Computed values

According to GAM, NbWMo3 (Cmcm, no. 63) has a mean atomic volume of 16 Å^3/atom. At the DFT-PBEsol level, BeZn3Te4 (P-4m2, no. 115) (ε_biax = -1.2% in the (100) plane) shows a mean atomic volume of 26 Å^3/atom. At the BEEF-vdW level, Rh3Pd (I4/mmm, no. 139) shows a mean atomic volume of 15 Å^3/atom. According to DFT-r2SCAN, Ba2SrCa (P4mm) has a mean atomic volume of 57 Å^3/atom. According to HISS, HfGaZn (Imma) has a mean atomic volume of 16 Å^3/atom. According to WC, ordered BeSe0.5S0.5 (Cmmm, no. 65) has a mean atomic volume of 16 Å^3/atom. At the PET-MAD-S 1.6 (machine-learned potential) level, Na4BaP2 (R-3m, no. 166) shows a mean atomic volume of 25 Å^3/atom. At the DFT-HSE06 level, Y2GeS (R-3m, no. 166) shows a mean atomic volume of 24 Å^3/atom. Experiment gives unstrained NiSi2 (Fm-3m) a volume of 13.17 Å³/atom (diffraction). At the DFT-HSE06 level, NiSi2 (Fm-3m) (+2% biaxial strain in the (001) plane) shows a mean atomic volume of 13 Å^3/atom. In the lab, Ga2O3 (C2/m) shows a volume of 10.44 Å³/atom (273 K, diffraction). According to SCAN+rVV10, gallium oxide (R-3, no. 148) has a mean atomic volume of 10 Å^3/atom. In experiments on HfPdGa (P-62c), the volume is 16.99 Å³/atom (293 K, diffraction). According to SG4, HfPdGa (P-6m2, no. 187) has a mean atomic volume of 16 Å^3/atom. In experiments on TiAu2In (Fm-3m), the volume is 17.38 Å³/atom (diffraction). According to DFT (LDA), L21 TiAu2In has a mean atomic volume of 17 Å^3/atom. Measurements on ZnCu (Pm-3m) find a volume of 12.77 Å³/atom (diffraction). According to PET-OMat-S (machine-learned potential), beta′-ZnCu has a mean atomic volume of 13 Å^3/atom. At the vdW-DF2 level, BaSrPb2Br8 (P-1, no. 2) shows a mean atomic volume of 40 Å^3/atom. According to DFT-r2SCAN, Ba5In (P4/mmm, no. 123) (ε_biax = -1.2% in the (100) plane) has a mean atomic volume of 56 Å^3/atom. According to HSE12s, TaNbSi2C4 (P3m1, no. 156) has a mean atomic volume of 12 Å^3/atom. At the DFT (LDA) level, Zn3S2Se (R3m, no. 160) (ε_biax = +1.5% in the (0001) plane) shows a mean atomic volume of 20 Å^3/atom. According to OFR2, MoVB4 (P6/mmm) has a mean atomic volume of 8 Å^3/atom. At the r2SCAN+D3(BJ)-ATM level, HfZrSi2O8 (I-4m2) shows a mean atomic volume of 11 Å^3/atom. According to r2SCAN+D4, MgCdZn3S5 (R3m, no. 160) (ε_biax = -2% in the (0001) plane) has a mean atomic volume of 20 Å^3/atom. According to PET-OMAD-S (machine-learned potential), Y6Ge3SeS2 (C2/m, no. 12) has a mean atomic volume of 23 Å^3/atom. According to DFT (LDA), LiYSSe (R3m, no. 160) has a mean atomic volume of 20 Å^3/atom. According to DFT (LDA), MgCuSi (P4/nmm, no. 129) has a mean atomic volume of 15 Å^3/atom. According to DFT-PBEsol, Au2InSnSb2 (R3m, no. 160) has a mean atomic volume of 25 Å^3/atom.